Compound	Space group	Method	Volume [Å3/atom]	expt.
Zr2GeSiO8	I-4	GGA-PBE	10	-
BeCdTe₃Zn	Cc	GGA-PBEsol	28	-
GaInN₂	P4̄m2	GFN1-xTB (tight binding)	15	-
HfS₈Sn₂Ti	C2/m	DFT-LDA	22	-
FeNi4	C2/m	GGA-PBE	11	-
CGeSiSn	P3m1	GGA-PBE	19	-
Pb₃SSe₂	P3̄m1	MACE-MPA-0 (machine-learned potential)	29	-
cubic antiperovskite AsBa₃N	-	GGA-PBEsol	31	-
3C-CSi	F4̄3m	r²SCAN	10	volume = 10.35 Å³/atom (diffraction)
Au	Fm-3m	PET-MAD-S 1.6 (machine-learned potential)	18	volume = 16.96 Å³/atom (diffraction)
Au₂Cu₃	C2/m	EAM (force field)	14	-
AsScSe₂Te	R3m	DFT-LDA	24	-